Computed values

Calculations on Zn2SO [Cm] with GLLB-SC yield a calculated smallest direct gap of 2.700 eV.

Calculations on La1 Mn1 P1 S1 [No. 129] with RPBE yield a density of states within about 0.2 eV of the Fermi level of 0.482 states/eV per atom, a spin polarisation near the Fermi level of 0.99 % and a largest spin moment on one atom of 1.574 μB.

With MACE-MPA-0 (machine-learned potential), we obtain for Ga1 In1 N2 [No. 115] a bulk modulus of 121 GPa.

Calculations on Pb4 S5 Sb2 Te2 [No. 166] with r2SCAN+rVV10 yield an electron effective mass of 0.13 electron masses.

Experiment gives ZrCl (R-3m) a volume of 22.37 Å³/atom (diffraction). Calculations on zirconium monochloride [No. 166] with PBE+D3(BJ) yield a volume of 22.2 Å³ per atom.

With GGA-PBEsol, we obtain for dinickel germanide [No. 194] a volume of 11.4 Å³ per atom.

Calculations on Mo1 Re1 S3 Se1 [No. 187] (+2% (0001) biaxial strain) with PBE+D3(BJ) yield a volume of 18.0 Å³ per atom.

In the lab, SiC (cubic, F-43m) shows a smallest direct gap of 6.0 eV (300 K). With r²SCAN, we obtain for moissanite-6H (silicon carbide) a calculated smallest direct gap of 3.555 eV.

Calculations on Si4 Ta1 Ti1 [No. 38] (+0.75% (001) biaxial strain) with GGA-PBEsol yield a lattice constant a of 3.603 Å, a lattice constant b of 3.555 Å, a lattice constant c of 13.46 Å, a density of 6.574 g/cm³, a mean distance to the nearest neighbour of 2.517 Å and a shortest distance from Si to its first shell of neighbours of 2.418 Å.

With GGA-PBEsol, we obtain for Se4 V1 W1 [No. 65] a density of states within about 0.2 eV of the Fermi level of 0.787 states/eV per atom, a spin polarisation near the Fermi level of 10.34 % and a largest spin moment on one atom of 0.348 μB.

Calculations on Mg4 S2 Se1 Te1 [No. 74] (Imma configuration, 46% heteroatomic pairs) with GGA-PBE yield an energy relative to the Cmmm order of -24.09 meV/atom.

Calculations on Al3 As1 N1 P1 [No. 156] with GGA-PBEsol yield a formation energy of -0.50 eV per atom.

With revPBE, we obtain for HfAuGa [P-6m2] (+4.5% biaxial strain in the (0001) plane) a calculated band gap of 0.00 eV.

Calculations on Mo2 Se1 Te3 [No. 156] (uniaxially strained by +1.6% along [0001], zero transverse strain) with PBE0 (remark: doubtful: the pseudopotential, basis or grid may have caused an error) yield a calculated smallest direct gap of 1.980 eV.

Calculations on Nb1 S3 Se2 Ta2 Te3 W1 [No. 156] (-3% (0001) biaxial strain) with LDA yield a density of states within about 0.4 eV of the Fermi level of 0.688 states/eV per atom.

Measurements on unstrained Ta2O5 (Amm2) find a band gap of 4.0 eV (powder, diffuse reflectance). Calculations on tantala [No. 59] (+2.25% (010) biaxial strain) with HSE06@PBE yield a calculated smallest direct gap of 4.990 eV.